Simulation summary

We ran DFT-r2SCAN on GaIn5Sb6 (P-4m2, no. 115) and found that its enthalpy of formation is -0.2 eV/atom.
We ran DFT-PBEsol on disodium disulfide (NaS) (P-1, no. 2) and found that its V/N is 24 A^3/atom. When NaS (R-3m) is measured, the volume is 26.23 Å³/atom (diffraction).
We ran PBEsol+D3(BJ) on Be2RbF5 (C2, no. 5) (under +6.75% shear between [001] and [010]) and found that its E_strain is 3.568 meV atom⁻¹ and its shearing stress (τ) is 1.269 GPa.
We ran DFT-HSE06 on Au3Ir (I4/mmm, no. 139) and found that its computed bandgap energy is 0.0 eV.
When Cu8Al (I4/mmm) is calculated with DFT-PBEsol (remark: without LO-TO splitting), the highest phonon wavenumber at q = 0 (without LO–TO splitting) is 303 cm^-1.
When VAg2PO6 (C2/m, no. 12) is calculated with MACE-MPA-0 (machine-learned potential), the V/N is 13 A^3/atom. Experiment gives VAg2PO6 (C2/m) a volume of 12.33 Å³/atom (diffraction).
We ran DFT-r2SCAN on Rb2TlPO4 (Imm2) (remark: without LO-TO splitting) and found that its highest phonon wavenumber at q = 0 (without LO–TO splitting) is 1017 cm^-1.
When AlPt6Ge (I-42m, no. 121) is calculated with DFT (LDA) (remark: doubtful: it includes the strain energy of another functional's geometry), the enthalpy of formation is -0.5 eV/atom.